Calculated properties

Task: estimate the r²SCAN result for fluorite-type nickel disilicide.
Answer: energy of formation -0.35 eV/atom
When it is measured, the formation enthalpy is -94.5 kJ/mol (298 K).

Task: estimate the revTPSS result for Cu3Al in Pmmn.
Answer: net moment 0.00 μB/atom

Task: estimate the the RPA on the rivals' mixture (on r²SCAN's orbitals) result for trigonal SrLaTe2 in P-3m1.
Answer: energy above the rivals' mixture by the RPA 20 meV per atom

Q: What does diffusion Monte Carlo on cohesion (with LDA's fixed nodes) give for rhombohedral boron subarsenide in R-3m?
A: The cohesive energy by diffusion Monte Carlo is 5.82 eV per atom.

Q: What does r²SCAN give for orthorhombic LaAsS3 in Pna21?
A: The density is 4.30 g/cm³, the energy above competing phases is 39 meV/atom and the cohesive energy is 4.46 eV/atom.

Task: estimate the r²SCAN result for orthorhombic LaAsSe3 in Pna21.
Answer: bulk modulus 43 GPa

Q: What does r²SCAN give for orthorhombic CrWO4 in Cmmm?
A: The energy of formation is -2.31 eV/atom.

Q: What does r²SCAN give for zircon-type ZrSiO4?
A: The density is 4.63 g/cm³, the energy above competing phases is -40 meV/atom and the cohesive energy is 7.04 eV/atom.
In the lab, it shows a density of 4.6 g/cm³ (zircon, natural zircon sand grains).

Task: estimate the r²SCAN result for pyrochlore-type lanthanum zirconate.
Answer: bulk modulus 170 GPa
Experiment gives it a bulk modulus of 168 GPa (powder, synchrotron XRD in a diamond anvil cell).

Q: What does r²SCAN+rVV10 give for orthorhombic CaPb3Se4 in Cmmm?
A: The volume is 28.3 Å³/atom.

Task: estimate the r²SCAN result for the (121) facet of orthorhombic HoCd4 in Imma.
Answer: surface energy 0.79 J/m2

Task: estimate the r²SCAN result for Rb2KSbBr6 in Fm-3m.
Answer: volume 40.5 Å³/atom